First-principles data

LaFeGe2 [P21/m]; HISS; calculated band-gap energy: 0.00 eV
W₂Ca₃N₆ [I4/mmm, tetragonal], (101) surface, 11.4 Å thin film; HSE06 hybrid DFT; calculated band-gap energy: 1.29 eV
Ti₄Ag₃Co [C222, orthorhombic]; r2SCAN meta-GGA; calculated band-gap energy: 0.00 eV
CsHSe [P2₁/m, monoclinic], (100) surface, 9.5 Å thin film; HSE06 hybrid DFT; calculated band-gap energy: 3.49 eV
CuAl2-type FeGe₂, (100) surface, 8.7 Å thin film; HSE06 hybrid DFT; calculated band-gap energy: 0.00 eV; vs experiment: bulk FeGe2 (I4/mcm): band gap = 0 eV (metallic, no gap)
Al₅NiCo₂ [I4mm, tetragonal], (100) surface, 4.0 Å thin film; HSE12; calculated band-gap energy: 0.00 eV
AlCu₅Co [R3m, rhombohedral], (11-20) surface, 6.4 Å thin film; r2SCAN+rVV10; calculated band-gap energy: 0.00 eV
PbLiCsSe₂, (001) film, ≈10-Å-thick layer with the outermost Cs substituted by Rb, indices in the ordered crystal's lattice basis; HSE12; calculated band-gap energy: 2.30 eV
AuV [P2₁/m, monoclinic]; HSEsol+SOC; calculated band-gap energy: 0.00 eV
Ga₄InAs₄Sb [Imm2, orthorhombic], (100) surface, 6.2 Å thin film; HSE06 hybrid DFT; calculated band-gap energy: 0.56 eV
Ga₄Ti₂Sc [I4/mmm, tetragonal]; BEEF-vdW; calculated band-gap energy: 0.00 eV
Ga₂InTe₂Se [Cm, monoclinic], sheet, number of layers: 1; rev-vdW-DF2; calculated band-gap energy: 1.25 eV
GaAuNi₂ [Pmma, orthorhombic], (100) surface, 8.9 Å thin film; HSEsol; calculated band-gap energy: 0.00 eV
Re₄YSi₂ [P4₂/mnm, tetragonal], (001) surface, 6.2 Å thin film; HSE12s; calculated band-gap energy: 0.00 eV
Fe2CoGe [F-43m], (110) surface, 4.0 Å film; PBEsol+DMFT; calculated band-gap energy: 0.00 eV
ordered Ta₀.₈Nb₀.₂ [I4/m, tetragonal], (001) surface, 9.8 Å thin film; HSE06 hybrid DFT; calculated band-gap energy: 0.00 eV